* monoclinic MoWS₃Se (Cm, no. 8), (100) biaxial strain, ε = -3%: HSE06@PBE computed direct gap E_g,dir 1.677 eV
* trigonal Zn₂MgS₃ (P3m1, no. 156): HSE06@PBE computed direct gap E_g,dir 3.533 eV
* orthorhombic ZrHf₂SiO₈ (Amm2, no. 38): HSE06@PBE computed direct gap E_g,dir 5.513 eV
* rhombohedral SnSi₄C₅ (R3m, no. 160), (0001) biaxial strain, ε = +3%: DFT-PBE computed direct gap E_g,dir 2.556 eV
* phoenicochroite (Pb₂CrO₅), under uniaxial strain of +1.6% in the [100] direction, other dimensions fixed: DFT-HSE06 computed direct gap E_g,dir 3.069 eV
* trigonal TiO₂ (titanium(IV) oxide) (P3₁21, no. 152): revPBE computed direct gap E_g,dir 3.376 eV [measured: TiO2 (anatase, I41/amd): smallest direct gap = 3.5 eV]
* trigonal AlIn₂N₃ (P3̄m1, no. 164): HSE06@PBE computed direct gap E_g,dir 1.922 eV
* monoclinic SnGe₄Te₅ (Cm, no. 8), uniaxial strain ε = -1.2% along [100]: DFT (LDA) computed direct gap E_g,dir 0.290 eV
* monoclinic AlIn₃B₂N₆ (Cm, no. 8), 10 GPa: PBE0@PBE computed direct gap E_g,dir 2.508 eV
* orthorhombic InSc₃N₄ (Cmmm, no. 65), uniaxial strain ε = +1% along [001]: GW (G0W0@PBE) computed direct gap E_g,dir 1.682 eV
* tetragonal Al₇InN₈ (P4/mmm, no. 123), (001) biaxial strain, ε = +2%: PBE+D3(BJ) computed direct gap E_g,dir 3.097 eV
* monoclinic Ga₃In₂N₅ (C2, no. 5), uniaxial strain ε = -2% along [010]: DFT-PBEsol computed direct gap E_g,dir 0.606 eV [measured: Ga3In2N5 (alloy, P63mc): band gap = 2.05 eV (film, optical transmission)]
* GeBi₂STe₃, 2D sheet, +4.5% in-plane uniaxial strain perpendicular to the shortest lattice vector: DFT-HSE06 (remark: doubtful: the step to a band edge, which was taken from another method's bands, may not hold here) computed direct gap E_g,dir 0.435 eV
* trigonal Sn₅S₃Se₇ (P3m1, no. 156), (0001) biaxial strain, ε = +3%: HSE06@PBE computed direct gap E_g,dir 1.239 eV
* SiO2 (Ima2): DFT-r2SCAN computed direct gap E_g,dir 6.580 eV [measured: SiO2 (P42/mnm): optical gap = 8.75 eV (single crystal, 290 K, optical absorption threshold)]
* Ge₂NCl, 2D sheet, both in-plane lattice constants changed by +2%: DFT (LDA) computed direct gap E_g,dir 1.255 eV
* InAlN2 (R3m): DFT-PBEsol computed direct gap E_g,dir 0.744 eV [measured: Al0.5In0.5N (alloy, wurtzite, P63mc): optical gap = 2.56 eV (film, sputtered on sapphire, degenerate n-type 10^20-10^21 cm-3, Burstein-Moss shifted)]
* TiSnSe4 (P3m1), +1.5% uniaxial strain along [0001]: B3PW91 (remark: doubtful: the step to a band edge, which was taken from another method's bands, may not hold here) computed direct gap E_g,dir 1.189 eV
* orthorhombic CaSrPI (Pmm2, no. 25), 3 GPa: GW (G0W0@PBEsol) computed direct gap E_g,dir 2.150 eV
* B2 caesium bromide: GLLB-SC computed direct gap E_g,dir 8.317 eV [measured: band gap = 7.3 eV]
* Cd3SeTe2 (I-4m2): DFT-PBE computed direct gap E_g,dir 0.575 eV
* monoclinic In₄S₅Se (C2, no. 5), (010) biaxial strain, ε = +2.4%: r²SCAN+D4 computed direct gap E_g,dir 0.494 eV
* monoclinic Bi₃SbTe₆ (Pm, no. 6), uniaxial strain ε = -1.2% along [100]: DFT-HSE06 computed direct gap E_g,dir 0.725 eV
* pyrite-type tin(IV) oxide: DFT-PBEsol (remark: doubtful) computed direct gap E_g,dir 0.891 eV [measured: SnO2 (rutile, P42/mnm): band gap = 3.59 eV]